DFT results

According to optB86b-vdW+U, Pb$_2$FeTaO$_6$ (lead iron tantalate) (Fm$\bar{3}$m) (FM spin arrangement) has a largest on-site spin moment of 4.287 μB. As measured, Pb2FeTaO6 (alloy, R3m) has an ordered moment of 3.08 μB (for Fe, 10 K, neutron powder diffraction).
According to PBE+D3(BJ), berndtite (tin(IV) sulfide) (P$\bar{3}$m1) (under +3.6% shear between [1$\bar{1}$00] and [0001]) has an E$_{strained}$ − E$_{unstrained}$ of 0.938 meV/atom and a shear stress component of 0.358 GPa.
According to GGA-PBE, anatase-type stannic oxide has a relative energy vs. the P6222 polymorph of -406.4 meV/atom.
According to optB88-vdW, MoZrSe$_3$Te (P3m1) (under biaxial strain of -1.6% in the (0001) plane) has a mean atomic volume of 24 Å³ per atom.
According to MACE-MPA-0 (machine-learned potential), Fe$_3$VN (P4/mmm) (under biaxial strain of -0.5% in the (110) plane) has an E$_{strained}$ − E$_{unstrained}$ of 0.715 meV/atom and an average of the two in-plane principal stresses (tension taken as positive) of -2.120 GPa.
According to GGA-PBEsol, NaNbO3 (Amm2) (-3% uniaxial strain along [010]) has a longest Nb bond length in the first coordination shell of 2.088 Å and a mean strain normal to the load axis of 0.903 %.
According to LDA, Hf2WTaO8 (Cmmm) (-3% biaxial strain in the (001) plane) has a longest Ta bond length in the first coordination shell of 2.021 Å and an out-of-plane strain ε$_⊥$ for the (001) orientation of 3.356 %.
At the GGA-PBEsol level, PbGeNAs (P3m1) (remark: doubtful) shows a mean Fermi velocity ⟨v$_F$⟩ of 9.650 10⁵ m/s.
According to SevenNet-0+D3(BJ) (machine-learned potential), ordered Sn$_{0.25}$Si$_{0.75}$O$_2$ (P3) has an enthalpy of formation of -2.5 eV/atom.
At the GGA-PBE level, SnSi4C5 (P3m1) (-3.6% biaxial strain in the (0001) plane) shows an E$_{strained}$ − E$_{unstrained}$ of 50.39 meV/atom and an average of the two in-plane principal stresses (tension taken as positive) of -20.41 GPa.
At the GGA-PBE level, AlSc$_8$BN$_{10}$ (R$\bar{3}$m) shows an enthalpy of formation of -1.4 eV/atom.
According to PET-OMat-S (machine-learned potential), AlGa$_2$As$_3$ (Imm2) ([010] axis strained uniaxially by -0.8%) has a mean atomic volume of 24 Å³ per atom.
According to PET-OMAD-S (machine-learned potential), ReNbSi$_4$ (C2/m) has an enthalpy of formation of -0.5 eV/atom.
According to MACE-MPA-0 (machine-learned potential), In$_3$AlGa$_4$As$_8$ (R3m) (remark: without LO-TO splitting) has a highest optical phonon frequency at Γ of 326 cm^-1.
At the MACE-MPA-0 (machine-learned potential) level, LuYO$_3$ (P3m1) (remark: without LO-TO splitting) shows a highest optical phonon frequency at Γ of 493 cm^-1.
According to PBE0, Hf$_2$SrBaO$_6$ (P4/mmm) (with the lattice vectors of BaSrTi$_2$O$_6$) has a calculated direct gap E$_g$,dir of 6.302 eV.
According to GGA-PBEsol, Pb2STe (Pmm2) has a mean atomic volume of 31 Å³ per atom.
According to AM05+U, Ni3Pb2S2 (R-3m) (-2% biaxial strain in the (0001) plane) has an E$_{strained}$ − E$_{unstrained}$ of 5.625 meV/atom and an average of the two in-plane principal stresses (tension taken as positive) of -2.639 GPa.
At the SCAN level, ordered Si$_{0.5}$Ge$_{0.5}$ (Pmma) (remark: without LO-TO splitting) shows a highest optical phonon frequency at Γ of 493 cm^-1. Experiment gives Si0.5Ge0.5 (diamond-type random alloy, Fd-3m) a highest zone-centre phonon of 490 cm⁻¹ (film, 300 K, Raman scattering).
According to revPBE+D3(BJ), GaBAsSb (R3m) has a calculated direct gap E$_g$,dir of 0.778 eV.
According to LDA, B1 aluminum arsenide (remark: doubtful: it includes the strain energy of another functional's geometry) has an energy relative to zinc blende of 209.4 meV/atom.
According to GGA-PBE, GeSiO4 (P1) (C2 order with 25% unlike pairs) has a ρ$_{calc}$ of 2.800 g/cc.
According to GGA-PBE, InScY$_2$N$_4$ (C2/m) has an enthalpy of formation of -1.2 eV/atom.
According to PBE+D3(BJ), CdI2-type platinum diselenide (biaxially strained by -4.5% in the (0001) plane, cell otherwise fixed) (remark: without LO-TO splitting) has a highest optical phonon frequency at Γ of 234 cm^-1.
According to PBE+D3(BJ), Mo$_3$WS$_4$Se$_4$ (Pm) (under biaxial strain of -1% in the (001) plane) has a lattice parameter a of 5.502 Å, a b-axis length of 3.181 Å, a lattice parameter c of 12.55 Å, a ρ$_{calc}$ of 6.926 g/cc, an average distance from each atom to its closest neighbor of 2.436 Å and a minimum distance from Se to its nearest neighbors of 2.516 Å.
At the r²SCAN level, Rb$_2$NiF$_6$ (rubidium hexafluoronickelate(IV)) (Fm$\bar{3}$m) shows a CBM effective mass of 3.40 mₑ.
At the vdW-DF-cx level, RuLaBa$_2$O$_6$ (R$\bar{3}$) shows an enthalpy of formation of -2.7 eV/atom.
At the GGA-PBEsol level, SnK$_2$CSiO$_7$ (P2$_1$/m) shows a calculated energy band gap of 3.3 eV.
At the rev-vdW-DF2 level, TaWTe$_4$ (P$\bar{6}$m2) shows an elastic stiffness c33 of 44.99 GPa, an elastic stiffness c44 of 18.27 GPa and a ν$_H$ of 0.213.
According to GGA-PBEsol, the beryllium mercury zinc telluride BeHgZn2Te4 (C2, #5) has a lattice parameter a of 8.549 Å, a b-axis length of 24.44 Å, a lattice parameter c of 6.043 Å, a ρ$_{calc}$ of 6.328 g/cc, an average distance from each atom to its closest neighbor of 2.591 Å and an angle between the a and c axes of the conventional cell of 135.0 °.
At the r²SCAN level, Ga4PAsSb2 (Pm) (-1.2% uniaxial strain along [100]) shows a mean atomic volume of 25 Å³ per atom.
At the PET-MAD-S 1.6 (machine-learned potential) level, TiNb$_2$C$_3$ (P$\bar{3}$m1) shows an enthalpy of formation of -0.8 eV/atom.